Simulation summary

SevenNet-0 (machine-learned potential) gives ScInAl2O6 (space group R3) (remark: without LO-TO splitting) a highest zone-center phonon frequency of 666 cm⁻¹.

DFT (PBE) gives La2WO6 (space group R-3) a volume of 20.6 Å³ per atom. Measurements on La2WO6 (Pmn21) find a volume of 15.04 Å³/atom (298 K, diffraction).

DFT (PBE) predicts that ordered W0.5Mo0.5O3 (space group Cmm2) (+1.5% [001] uniaxial strain) has an energy relative to the unstrained cell of 0.540 meV/atom and a uniaxial stress, positive in tension of 0.955 GPa.

DFT (PBEsol) gives a sheet of Zr2Se3S (+1.5% biaxial strain in its plane) a mean distance to the nearest neighbour of 2.619 Å, a height between the outermost atoms of 3.148 Å, a shortest distance from Zr to its first shell of neighbours of 2.553 Å and a longest distance from Zr to its first shell of neighbours of 2.702 Å.

WC predicts that W3ReS8 (space group P-6m2) has a density of states within about 0.4 eV of the Fermi level of 0.243 states/eV per atom.

DFT (r2SCAN) gives ordered SnS0.25Se0.25Te0.5 (space group P2/m) (biaxially strained by +3% in the (001) plane) a volume of 29.5 Å³ per atom.

DFT (LDA) gives TiTa2IrCo8 (space group Cm) (remark: doubtful: it includes the strain energy of another functional's geometry) a formation energy of -0.34 eV per atom.

DFT (PBE) gives PbRu2SnO6 (space group P4/mmm) a density of states within about 0.2 eV of the Fermi level of 0.963 states/eV per atom.

BLYP predicts that Nb2CN (space group Pmm2) has a density of states within about 0.2 eV of the Fermi level of 0.580 states/eV per atom and a mean Fermi velocity of 3.451 10⁵ m/s.

PBE+D3(BJ) gives SbBP2 (space group P3m1) a density of 4.864 g/cm³, a mean distance to the nearest neighbour of 2.229 Å, a lattice constant a of 3.404 Å, a lattice constant c of 19.85 Å and a mean distance from the Sb site to its first shell of neighbours of 2.822 Å.

DFT (PBEsol) predicts that LaTiNSe2 (space group I212121) has a density of 6.154 g/cm³, a mean distance to the nearest neighbour of 2.374 Å, a lattice constant a of 6.197 Å, a lattice constant b of 6.377 Å, a lattice constant c of 9.796 Å and a mean distance from the Se site to its 2 nearest neighbours of 2.618 Å.

non-SCC DFTB (tight binding) gives orthorhombic tridymite (SiO2) (space group C2221) (uniaxial strain ∥ [010]: +4.5%, transverse dimensions constant) an energy relative to the unstrained cell of 8.656 meV/atom and a uniaxial stress, positive in tension of 4.665 GPa.

DFT (PBE) gives WTi2VO8 (space group Pmmm) (-1% [100] uniaxial strain) a net magnetic moment of 0.16 μB per atom.

DFT (PBEsol) gives InFe3O6 (space group R3) (remark: doubtful) a mean electron effective mass of 3.81 electron masses.

DFT (LDA) gives thenardite (Na2SO4) (space group Fddd) (+1% [100] uniaxial strain) a volume of 11.9 Å³ per atom. As measured, unstrained Na2SO4 (Fddd) has a volume of 12.67 Å³/atom (diffraction).

PBEsol+D3(BJ) gives K4SnS4 (space group P-43m) (+0.75% biaxial strain in the (001) plane) a mean electron effective mass of 0.44 electron masses.

DFT (PBEsol) gives ordered In0.5Ga0.5P0.25As0.5Sb0.25 (space group Pmm2) (-1.6% [001] uniaxial strain) a lattice constant a of 4.212 Å, a lattice constant b of 8.440 Å, a lattice constant c of 5.844 Å, a density of 5.370 g/cm³, a mean distance to the nearest neighbour of 2.501 Å and a shortest distance from As to its first shell of neighbours of 2.490 Å.

CHGNet 0.3.0+D3(BJ) (machine-learned potential) gives monoclinic Bi2O3 (biaxially strained by -3% in the (010) plane) (remark: doubtful: it relaxed to a cell whose proportions differ from the given one's by over 8%) an energy relative to the unstrained cell of 10.65 meV/atom and a mean in-plane stress, positive in tension of -3.543 GPa.

DFT (PBEsol) predicts that Ni7Au (space group Fm-3m) (+1.5% shear strain between [110] and [001]) has a density of states within about 0.2 eV of the Fermi level of 1.678 states/eV per atom, a spin polarisation near the Fermi level of -80.35 %, a largest spin moment on one atom of 0.702 μB, an energy relative to the unstrained cell of 1.010 meV/atom and a shear stress of 1.931 GPa.

hybrid DFT (HSE06) gives ordered Ba0.5Sr0.5TiO3 (space group Amm2) (+2.4% (001) biaxial strain, out-of-plane dimension fixed) a computed band gap of 3.60 eV. In experiments on Ba0.5Sr0.5TiO3 (alloy, Pm-3m), the optical gap is 3.05 eV (film, spin-coated at 5500 rpm on Si, annealed at 850 C, Tauc plot from reflectance).

SevenNet-0 (machine-learned potential) gives TiVO4 (space group Cmmm) a volume of 10.5 Å³ per atom.

DFT (PBEsol) gives PbHgTe2 (space group R-3m) a volume of 30.1 Å³ per atom.

hybrid DFT (HSE06) gives SnPbSTe (space group R3m) a computed band gap of 1.01 eV.

DFT (PBE) gives ordered Nb0.5Ta0.5 (space group Pm-3m) a density of 12.48 g/cm³, a mean distance to the nearest neighbour of 2.871 Å, a lattice constant a of 3.316 Å and a mean distance from the Ta site to its 8 nearest neighbours of 2.871 Å.

DFT (PBEsol) gives AgCuAl (space group Imm2) (at 3 GPa) a volume of 13.9 Å³ per atom.

DFT (PBE) predicts that Ga2AlN3 (space group P3m1) (+1.5% (0001) biaxial strain, out-of-plane dimension fixed) has a computed band gap of 2.04 eV. Measurements on Ga2AlN3 (alloy, P63mc) find a band gap of 4.09 eV (film, photoluminescence peak).

DFT (PBEsol) predicts that GaAl5As6 (space group Pmm2) (+2% [010] uniaxial strain) has a lattice constant a of 4.016 Å, a lattice constant b of 12.30 Å, a lattice constant c of 5.614 Å, a density of 3.918 g/cm³, a mean distance to the nearest neighbour of 2.460 Å and a shortest distance from As to its first shell of neighbours of 2.459 Å.

DFT (PBEsol) predicts that beta′-MgAg has a bulk modulus of 73 GPa. Experiment gives it a bulk modulus of 66.2 GPa (single crystal, 250 K, adiabatic).

DFT (PBEsol) predicts that a two-dimensional crystal of PdSeO3 (biaxially strained in plane by +3%) has an electron affinity of 4.20 eV.

PET-OMat-S (machine-learned potential) predicts that β-PtZr has a shear modulus (Hill average) of 11.00 GPa, a Young's modulus (Hill average) of 32.27 GPa, an elastic constant C11 of 163.4 GPa, an elastic constant C12 of 157.4 GPa, an elastic constant C44 of 24.22 GPa and a Poisson's ratio (Hill average) of 0.466.

SCAN gives In7P5As2 (space group Imm2) (Imm2 atomic arrangement with 43% mixed pairs) (remark: doubtful: it includes the strain energy of another functional's geometry) a formation energy of -0.33 eV per atom.

DFT (PBE) gives YIn2Ga9N12 (space group P1) (biaxially strained by -3% in the (010) plane) a longest distance from In to its first shell of neighbours of 2.173 Å and a strain normal to the (010) plane of 2.346 %.